Calculated properties

Formula; Space group; Theory; Mean atomic volume [Å3/atom]; expt.
FeB-type titanium monosilicide; -; GGA-PBEsol; 14.5; -
Mn9SiGe2; P-3m1; r²SCAN+rVV10; 13.1; -
Fe3 Pt1; No. 194; GGA-PBEsol; 12.4; Fe3 Pt1 (Pm-3m): volume = 12.97 Å³/atom (diffraction)
Sc3Ru2Au; P4/mmm; GGA-PBEsol; 16.8; -
Al1 Ga1 Pt6; No. 123; GGA-PBEsol; 14.6; -
C1 N1 Zr4; No. 22; MACE-MPA-0 (machine-learned potential); 16.7; -
Ag1 Au3 Pd4 Zn2; No. 38; r²SCAN; 15.5; -
Hg1 Mg1 P4 Pb2; No. 82; HSE; 26.5; -